Simulation summary

Cd2Rb2F4BrCl (I4mm, no. 107), under an applied pressure of 1 GPa by PBE0 → theoretical min. direct gap 5.436 eV
Al6P3SbAs2 (Cm) by HSEsol → theoretical min. direct gap 1.738 eV
V6Pb2BaO18 (C2, no. 5), applied [001]–[010] shear of +3% by r2SCAN → theoretical min. direct gap 2.918 eV
SiS2 (P6322, no. 182) by rev-vdW-DF2 → theoretical min. direct gap 1.544 eV
Ba2GeO4 (I4/mmm, no. 139), fixed Ba2SnO4 cell by GW (G0W0@r2SCAN) → theoretical min. direct gap 4.242 eV
LaLiSTe (P3m1, no. 156) by PBEsol → theoretical min. direct gap 2.675 eV
ZrTeS4 (P2/m, no. 10) by PBE0 → theoretical min. direct gap 2.240 eV
Be2CaPAs (I4mm, no. 107) by MN12-SX → theoretical min. direct gap 1.359 eV
YInAl2N4 (I-4) by TPSS → theoretical min. direct gap 2.150 eV
Mg3CdO4 (R3m, no. 160) by PBEsol+U → theoretical min. direct gap 1.121 eV
Ca4OS3 (Pmn21, no. 31), applied [100]–[010] shear of +3.6% by BLYP → theoretical min. direct gap 3.034 eV
HfSe2Br2 (C2/m, no. 12) by GW (G0W0@PBEsol) → theoretical min. direct gap 2.386 eV
InCuC4N4 (P-43m, no. 215) by TPSS → theoretical min. direct gap 3.297 eV
AlGa2InSb4 (I-42m, no. 121) by PBEsol (remark: doubtful: the gap is so narrow that the bands may be crossed or inverted) → theoretical min. direct gap 0.119 eV
chalcopyrite AlAgSe2 by GW (G0W0@HSE06) → theoretical min. direct gap 2.759 eV; vs lab value: band gap = 2.7 eV (powder, diffuse reflectance)
GeO (P213, no. 198) by vdW-DF3-opt2 → theoretical min. direct gap 2.735 eV
Cu3TaS4 (P-43m) by TM → theoretical min. direct gap 1.066 eV
Bi2O2S (P-3m1, no. 164) by HSE06 → theoretical min. direct gap 2.865 eV
Si3Ge3N8 (R-3m, no. 166) by PBEsol → theoretical min. direct gap 1.647 eV
TiSiC2 (P3m1, no. 156), under an applied pressure of 6 GPa by LDA → theoretical min. direct gap 0.992 eV
YInTe2 (Amm2) by HSEsol → theoretical min. direct gap 0.415 eV
Zn4Si3GeN8 (P1, no. 1) by HSE06 → theoretical min. direct gap 4.631 eV
Al2GaNP2 (Imm2, no. 44), under an applied pressure of 4.5 GPa by HSE06 → theoretical min. direct gap 1.336 eV
Ga2InBAs4 (Pmm2, no. 25) by evGW0@r2SCAN → theoretical min. direct gap 0.830 eV